{"compound": "AgInSe₂", "space_group": "R3̄m", "system": "ε_[11̄00] = +2.4%, uniaxial", "method": "PBEsol", "average volume per atom [Å³ per atom]": 22, "expt.": "unstrained AgInSe2 (I-42d): volume = 27.27 Å³/atom (diffraction)"}
{"compound": "TaVSe5", "space_group": "I4mm", "method": "PBEsol", "average volume per atom [Å³ per atom]": 36}
{"compound": "Al₂As₃In", "space_group": "P3m1", "method": "PET-MAD-S 1.6 (machine-learned potential)", "average volume per atom [Å³ per atom]": 25}
{"compound": "Li3CuB4C4", "space_group": "P2/m", "method": "PBEsol", "average volume per atom [Å³ per atom]": 8}